DFT results

- Cr2RhPt (Cmmm): GGA-PBEsol (remark: not the ground state; doubtful) transverse sound velocity vt of the polycrystalline aggregate 3.660 km/s, Debye temperature from elastic constants 517.0 K
- In2GaBSb4 (I-42m): HSE (remark: doubtful: the gap is so narrow that the bands may be inverted) electron effective mass m* 0.03 m_e
- Li2ZnNiF7 (Ima2): PBE+U computed Eg sampled on the k-grid (possibly larger than the full-zone gap, set to 0 when less than 0.1 eV) 1.71 eV
- MgScAu (P-62m): r²SCAN enthalpy of formation -0.7 eV atom⁻¹
- GdVO4 (I41/amd), +0.5% uniaxial strain along [110]: GGA-PBEsol mean atomic volume 14 Å3/atom [experimental value: unstrained GdVO4 (I41/amd): volume = 13.63 Å³/atom (diffraction)]
- Rh6PdCu (C2/m): MACE-MPA-0 (machine-learned potential) (remark: without LO-TO splitting) highest phonon wavenumber at q = 0 (without LO–TO splitting) 202 cm^-1
- WVSSe2Te (P3m1), on the lattice of WMoSSe2Te: rev-vdW-DF2 D(E) averaged from about 0.4 eV below to about 0.4 eV above EF 0.391 states/eV per atom, spin polarization around the Fermi energy -18.42 %, largest atomic spin magnetic moment 0.861 μB
- CuFeBr2I2 (P1), biaxially strained by +2% in the (001) plane, cell otherwise fixed: HSE03 computed band gap 1.8 eV
- 2H-MoTe2 (P63/mmc): DFT-LDA mean atomic volume 24 Å3/atom [experimental value: volume = 24.96 Å³/atom (diffraction)]
- Na3VSSe3 (R3m): HSE12s lowest zone-centre optic mode frequency (negative when imaginary) 32.55 cm^-1
- UNi2P2 (P4/nmm): MACE-MPA-0 (machine-learned potential) elastic stiffness coefficient c44 78.86 GPa, isotropic Poisson ratio (VRH) 0.330, polycrystalline longitudinal sound velocity 4.791 km/s, transverse sound velocity vt of the polycrystalline aggregate 2.412 km/s, Debye temperature from elastic constants 331.7 K
- Pd4Mg3Al (Im-3m): r²SCAN a 6.239 Å, density ρ 7.188 g/cm^3, average nearest-neighbor distance 2.701 Å